Calculated properties

* monoclinic CuTaO₃ (C2/m), sulfur dopant on an oxygen site (SO) (next to 1 Cu and 2 Ta), 4.17% S: SCAN+rVV10 calculated largest Eg near the Fermi energy 1.620 eV, calculated occupied-unoccupied gap 1.620 eV [lab value: undoped CuTaO3 (R-3c): band gap 2.23 eV (powder, diffuse reflectance)]
* hexagonal Hf₃Cu₄Si₂ (P6̄2m), silver dopant on a copper site (AgCu) (12-fold site), 1 in 12: r2SCAN density of electronic states g(E) within roughly 0.4 eV on either side of the Fermi level 0.315 states/eV per atom
* LaAgF4 (P4/mmm), (101) surface, 6.6 Å film: r2SCAN calculated minimum vertical band gap 3.426 eV
* triclinic Pd₂Au₈Al (P1̄): r2SCAN density of electronic states g(E) within roughly 0.4 eV on either side of the Fermi level 0.340 states/eV per atom
* monoclinic Sn₃O₄ (P2₁/c), arsenic dopant on an oxygen site (AsO) (site 1 of 2), 1 in 16: rVV10 (remark: doubtful: the moment doesn't fit the electron count, so bands are partly filled on this k-mesh) M_tot per cell 0.881 μB, maximum spin magnetic moment on a single atom 0.269 μB
* tetragonal HfCo₂B₂ (I4/mmm): r2SCAN+SOC density of electronic states g(E) within roughly 0.4 eV on either side of the Fermi level 0.387 states/eV per atom
* tetragonal Pb₅SSe₃Te (100) surface (I4mm), 8.7 Å film: HSE06 calculated energy gap 1.5 eV
* hexagonal Co₂Al₅ (P6₃/mmc), rhenium dopant on a cobalt site (ReCo) (12-fold site), 1 in 8: r2SCAN+rVV10 substitution energy 0.9 eV
* tetragonal Zr₂Cu₂GeSiP₂ (P4̄m2), neutral germanium-on-silicon antisite (GeSi), 32-atom cell, from the pure elements: r2SCAN defect formation enthalpy ΔHf 0.1 eV
* orthorhombic Sr₂OTe (100) surface (Cmcm), 10.6 Å film: PBEsol conduction band minimum below the vacuum level 2.2 eV
* tetragonal Pb₂CdSnTe₄ (P4mm), chlorine dopant on a tellurium site (ClTe) (next to 1 Cd, 1 Pb and 4 Sn), 1 in 16: HSE06 substitution energy -0.3 eV
* orthorhombic Zr₄N (Cmce): PBEsol Debye temperature from elastic constants 372.8 K
* orthorhombic ordered HgS₀.₂₅Se₀.₇₅ (Pmm2), phosphorus dopant on a selenium site (PSe) (site 1 of 2), 1 in 12: HSE06 calculated occupied-unoccupied gap 0.000 eV
* Ti₂Pt₂In, thin film exposing the (100) face, about 7 Å thick (on the ordered crystal's own axes), with Au for the outermost Pt: HSE06 calculated energy gap 0.0 eV
* orthorhombic TaW₂B₄ (010) surface (Immm), 8.0 Å film: r2SCAN average nearest-neighbour interatomic distance 2.025 Å, vertical distance between the film's topmost and bottommost nuclei 6.478 Å, closest atom–atom distance 1.789 Å
* tetragonal Hf₂MoSi₂ (100) surface (P4/mbm), 13.2 Å film: MACE-MPA-0 (machine-learned potential) surface energy γ 2.6 J m-2
* Al2SnO5 (Cmcm), neutral O vacancy (next to 2 Al and 1 Sn), 48-atom cell, from the pure elements: r2SCAN defect formation enthalpy ΔHf 4.0 eV
* monoclinic MgMoO₄ (C2/c), two-dimensional structure, 1 layer: LDA (remark: doubtful: it includes the strain energy of another functional's geometry) enthalpy of formation -2.6 eV atom⁻¹
* orthorhombic MoGe₅N₈ (Pmma), close pair: HISS (remark: doubtful) M_tot per cell 2 μB, maximum spin magnetic moment on a single atom 0.697 μB
* ScOI (C2/m), sheet, 2 layers: HSE06+D3 calculated minimum vertical band gap 3.329 eV
* Sc2IrPt (P4/mmm): WC average band velocity magnitude at EF 5.896 10⁵ m/s
* tetragonal Y₂ScRh₃ (P4/mmm): PBEsol enthalpy of formation -0.8 eV atom⁻¹
* trigonal TlHgInBr₆ (P312): r2SCAN mean atomic volume 35 Å^3/atom
* Mg₂Ir₃Sb, thin film exposing the (101̄0) face, about 8 Å thick (on the ordered crystal's own axes), with Cd for the outermost Mg: PBEsol workfunction 4.6 eV